Calculated properties

Task: estimate the HSE06 result for PdSe [P42/mbc].
Answer: calculated band gap 0.9 eV
Measurements on PdSe (P42/m) find a band gap of 0.2 eV (thermal gap).

Q: What does HSE06 give for Rb6Au2Se [Immm]?
A: The calculated band gap is 0.0 eV.

Task: estimate the r2SCAN result for SnGe2O6 [C2/c].
Answer: calculated band gap 3.1 eV

Q: What does HSE06 give for TiNb3O6 [R-3]?
A: The calculated band gap is 1.4 eV.

Q: What does HSE06 give for Cs3Mg2Cl7 [I4/mmm]?
A: The calculated band gap is 5.9 eV.

Q: What does HSE06 with spin-orbit coupling give for ordered CdSn0.5Si0.5As2 [I-4]?
A: The calculated band gap is 0.8 eV.

Task: estimate the an optimally tuned hybrid result for K2Ti2O5 [C2/m].
Answer: calculated band gap 6.0 eV

Q: What does GW (G₀W₀@HSE06) give for Sn4S5 [C2/m] (start: HSE06)?
A: The calculated band gap is 1.5 eV.

Q: What does HSE06 give for CaAg2GeSe4 [P-42m]?
A: The calculated band gap is 1.2 eV.

Task: estimate the HSE06 result for Tl2BaTe2 [R-3m].
Answer: calculated band gap 1.8 eV

Task: estimate the HSE06 result for C4H6O2S2 [P-1].
Answer: calculated band gap 3.7 eV

Task: estimate the r2SCAN result for Rb2Sr(CO3)2 [R-3m].
Answer: calculated band gap 4.8 eV

Task: estimate the r2SCAN+U+rVV10 result for tavorite-type LiV(PO4)(OH).
Answer: calculated band gap 1.5 eV

Q: What does HSE06 give for HgNb2O6 [C2/m]?
A: The calculated band gap is 3.6 eV.

Q: What does HSE06 give for TlSe-type TlInSe2?
A: The calculated band gap is 1.1 eV.
In the lab, it shows a band gap of 1.22 eV (single crystal, 300 K, indirect).

Task: estimate the r2SCAN result for CePd2Sn2 [P21/m].
Answer: calculated band gap 0.0 eV

Task: estimate the HSE06 result for orthorhombic LaBO3.
Answer: calculated band gap 6.7 eV

Task: estimate the HSE06 result for Li5Mn6O12 [P1].
Answer: calculated band gap 2.8 eV

Task: estimate the HSE06 result for Zn4MnTe4Se [I-4].
Answer: calculated band gap 2.4 eV

Q: What does r2SCAN+rVV10 give for RbKS [Pnma]?
A: The calculated band gap is 2.9 eV.

Q: What does HSE06 give for Si(CN2)2 [Pn-3m]?
A: The calculated band gap is 5.6 eV.

Q: What does GW (G₀W₀@HSE06) give for ordered Ta0.75Nb0.25VO5 [Pm]?
A: The calculated band gap is 4.2 eV.

Task: estimate the HSE06 result for PdSbO4 [Cmmm].
Answer: calculated band gap 0.0 eV

Q: What does HSE06 give for Cs3Sb2Br9 [P-3m1]?
A: The calculated band gap is 2.4 eV.
Experiment gives it an optical gap of 2.31 eV (layered vacancy-ordered perovskite, powder, UV-vis reflectance).

Task: estimate the r2SCAN result for K2C3O3N3H [Cmcm].
Answer: calculated band gap 4.9 eV
In experiments on it, the optical gap is 4.94 eV (UV absorption cut-off edge).

Task: estimate the r2SCAN+rVV10 result for Li2SO4·H2O [P21].
Answer: calculated band gap 6.5 eV

Task: estimate the HSE06 result for Cu2BeSiS4 [I-42m].
Answer: calculated band gap 2.7 eV

Task: estimate the HSE06 result for Pb7SiTe8 [Fm-3m].
Answer: calculated band gap 0.8 eV

Q: What does HSEsol give for β-FeSi2?
A: The calculated band gap is 1.6 eV.
In experiments on FeSi2 (Cmce), the band gap is 0.81 eV (beta (orthorhombic), single crystal, 4 K, optical transmission).

Q: What does HSE06 give for SiPo [R3m]?
A: The calculated band gap is 0.0 eV.

Q: What does HSE06 give for NaAlS2 [I-42d]?
A: The calculated band gap is 4.8 eV.

Q: What does HSE06 give for Ca3As2P [P-62m]?
A: The calculated band gap is 0.5 eV.